ZrGeSiO6 in P2, No. 3, under an applied pressure of 5 GPa by GLLB-SC → mean electron mass 0.76 electron masses
cubic K3ScF6 in Fm-3m by DFT-PBEsol → mean electron mass 0.58 electron masses
Ba2SrTi3O9 in P4/mmm, No. 123 by DFT-PBEsol → mean electron mass 0.56 electron masses
Ca2ZrTiO6 in I4/m, No. 87 by DFT-PBEsol (remark: doubtful) → mean electron mass 0.91 electron masses
YScInN3 in P3m1 by vdW-DF2 → mean electron mass 0.52 electron masses
Sr2HfTiO6 in Fm-3m by DFT-PBE → mean electron mass 0.65 electron masses
Y2Ga2AlInN6 in P1, No. 1, (001)-plane biaxial strain: -0.8% by DFT-PBE → mean electron mass 0.35 electron masses
Ge8SSe7 in Pm, No. 6, (001)-plane biaxial strain: +1.5% by DFT-PBE → mean electron mass 0.26 electron masses
silica in Pna2_1, No. 33 by DFT-PBE → mean electron mass 0.55 electron masses [observed: SiO2 (amorphous): electron mass 0.5 m_e (film, tunnelling effective mass, thermally grown thin oxide, Fowler-Nordheim tunnelling)]
gallium nitride, (0001)-plane biaxial strain: -1.5% by PBE+D3(BJ) → mean electron mass 0.17 electron masses [observed: unstrained GaN (P63mc): electron mass 0.21 m_e]
WMoS4 in Pm, No. 6, +2.25% biaxial strain parallel to (001), zero out-of-plane strain by DFT (LDA) → mean electron mass 0.54 electron masses
Ta3NbN4O4 in Cm, No. 8, (100)-plane biaxial strain: -2% by DFT-r2SCAN (remark: doubtful) → mean electron mass 0.90 electron masses
CaSrTi2O6 in P4mm, No. 99 by PBE+U (remark: doubtful) → mean electron mass 0.74 electron masses
PbMgFeH6 in F-43m, No. 216, under an applied pressure of 4 GPa by DFT-PBEsol → mean electron mass 0.74 electron masses
GeBi4Te7 in P-3m1, No. 164 by DFT-r2SCAN → mean electron mass 0.13 electron masses [observed: electron mass 0.27 m_e (298 K, conductivity mass, strongly degenerate n-type, plasma-edge reflectivity)]
Cd2ZnSeTe2 in P3m1, No. 156, (0001)-plane biaxial strain: +0.75% by DFT-PBEsol → mean electron mass 0.05 electron masses
Zn2SSe in P3m1, No. 156 by PBE+D3(BJ) → mean electron mass 0.15 electron masses
Sn2S3Se in Ima2, No. 46 by DFT-PBEsol → mean electron mass 0.36 electron masses
Pb2SiSe4 in P2_1/c, No. 14, (001)-plane biaxial strain: +1.5% by DFT-PBEsol → mean electron mass 0.42 electron masses
TaVO5 in P2_1/m, No. 11, (001)-plane biaxial strain: +2.4% by DFT-r2SCAN → mean electron mass 3.31 electron masses
Ti2N2O in Cmc2_1, No. 36 by DFT-r2SCAN → mean electron mass 0.91 electron masses
Sc3In2N5 in I4/mmm, No. 139 by DFT-PBEsol (remark: doubtful: the gap is so narrow that the bands may be inverted) → mean electron mass 0.24 electron masses
CdGa2S4 in Fd-3m, +1.2% uniaxial strain along [001] by DFT-r2SCAN (remark: doubtful) → mean electron mass 0.47 electron masses [observed: unstrained CdGa2S4 (I-4): electron mass 0.19 m_e (single crystal, in the basal plane, 10 K, analysis of measured exciton spectra)]
In2SeS in P-6m2, No. 187, (0001)-plane biaxial strain: +1.6% by PBE+D3(BJ) (remark: doubtful: the gap is so narrow that the bands may be inverted) → mean electron mass 0.07 electron masses
HfP2S6 in Fdd2, -1% biaxial strain in the (001) plane by TPSS (remark: doubtful) → mean electron mass 1.92 electron masses
NaCuO in I4/mmm, +2% biaxial strain in the (001) plane by DFT (LDA) → mean electron mass 0.58 electron masses
WMoTe4 in P-6m2, No. 187 by PBE+D3(BJ) → mean electron mass 0.41 electron masses
SnGeSi2O8 in C2, No. 5, uniaxial strain ∥ [100]: +1.6% by DFT-r2SCAN → mean electron mass 0.59 electron masses
In4Al2P5Sb in Pm, No. 6, uniaxial strain ∥ [001]: -4.5% by SCAN → mean electron mass 0.16 electron masses
wurtzite AlN in P63mc, +2% uniaxial strain along [0001] by PBE+D2 → mean electron mass 0.29 electron masses
GaScO3 in R-3c by DFT-r2SCAN → mean electron mass 0.42 electron masses
PbZrO3 in P4mm, +2.4% biaxial strain in the (100) plane by DFT-PBEsol → mean electron mass 0.34 electron masses